Compound, Space group, System, Theory, Result, expt.
cubic MgGaF3, Pm-3m, -, hybrid DFT (HSE06), calculated smallest direct gap 4.95 eV, -
orthorhombic SrSbS2Cl, Pnma, -, DFT (r2SCAN), r2SCAN-calculated ε_inf 5.75, -
hexagonal CsZnAs, P63/mmc, -, DFT (r2SCAN), r2SCAN-calculated ε_inf 8.40, -
tetragonal CuGaAl, P4/nmm, -, DFT (r2SCAN), net magnetization 0.00 μB/atom, -
SnWO4, P2/c, -, hybrid DFT (HSE06), net magnetization 0.00 μB/atom, -
LBO (LiB3O5), -, -, "r2SCAN, at 300 K with vibrations", vibrationally corrected r²SCAN volume at 300 K 9.02 Å³ per atom, "volume = 8.97 Å³/atom (248 K, diffraction)"
P2S3, C2, -, r2SCAN+D4, ε_s 7.1, -
tetragonal RbLaMo2O8, P4/nnc, -, DFT (r2SCAN), mass per unit volume 4.59 g/cm^3; energy relative to competing phases -27 meV atom⁻¹; E_coh 5.86 eV/atom, -
tetragonal Sr2BeSi2O7, P-421m, -, DFT (r2SCAN), average volume per atom 12.5 Å³ per atom, -
hexagonal ThHf2B6, P6/mmm, -, DFT (r2SCAN), average volume per atom 11.0 Å³ per atom, -
monoclinic RbBiO2, C2/c, -, "r2SCAN, of the electrons alone, at long wavelengths", n 1.923; optical anisotropy Δn 0.319, -
orthorhombic BaCoP2, Cmcm, -, DFT (r2SCAN), average volume per atom 22.1 Å³ per atom, -
monoclinic TlAu(CN)4, C2/m, "gap: HSE06, wavelength: 589, thickness: 500", "r2SCAN with independent particles and HSE06's gap, at long wavelengths", long-wavelength refractive index (IPA) 1.75; static birefringence Δn (IPA) 0.294, -
tetragonal CeRh4B4, P42/nmc, -, DFT (r2SCAN), G 95.4 GPa; elastic modulus (E) 253 GPa, -
monoclinic RbAg2Sc3Te6, C2/m, -, hybrid DFT (HSE06), calculated electronic band gap 0.96 eV, -
rhombohedral CaLa2GeCl4, R-3m, -, r2SCAN+rVV10, net magnetization 0.00 μB/atom, -
rhombohedral TlBiSe2, R-3m, -, r2SCAN+rVV10, mass per unit volume 8.05 g/cm^3; energy relative to competing phases -48 meV atom⁻¹; E_coh 3.08 eV/atom, -
rhombohedral Bi2Po2Te, R-3m, -, rev-vdW-DF2, E_f -0.18 eV/atom, -
monoclinic CaTiSiO5, C2/c, -, G0W0 from r2SCAN, "lowest direct r2SCAN+G0W0 bandgap 5.44 eV; E_g,dir − E_g (G0W0 on r2SCAN) 0.09 eV", -
monoclinic Zn3SiAs2Te2, C2, -, r2SCAN+rVV10, mass per unit volume 5.31 g/cm^3; energy relative to competing phases 81 meV atom⁻¹; E_coh 2.94 eV/atom, -
tetragonal KTeSe, I-42d, -, hybrid DFT (HSE06), calculated electronic band gap 1.56 eV, -
monoclinic RuSi3As3, Cm, -, DFT (r2SCAN), highest Γ-point phonon frequency without LO–TO splitting 400 cm⁻¹; lowest optical phonon frequency 142 cm⁻¹; r.m.s. frequency √⟨ω²⟩ of the vibrational modes 251 cm⁻¹, -
zinc-blende BAs, -, -, GW (G0W0 from r2SCAN), calculated electronic band gap 2.07 eV, band gap = 1.81 eV (cubic)
triclinic SnI2Cl6, P-1, -, rev-vdW-DF2, average volume per atom 31.1 Å³ per atom, -